| crystal | symmetry | functional | volume [Å³/atom] | measured |
|---|---|---|---|---|
| KLaTe2 | R-3m | DFT (PBEsol) | 37.7 | volume = 38.36 Å³/atom (diffraction) |
| HfSi | No. 194 | DFT (PBEsol) | 19.5 | HfSi (Pnma): volume = 16.97 Å³/atom (diffraction) |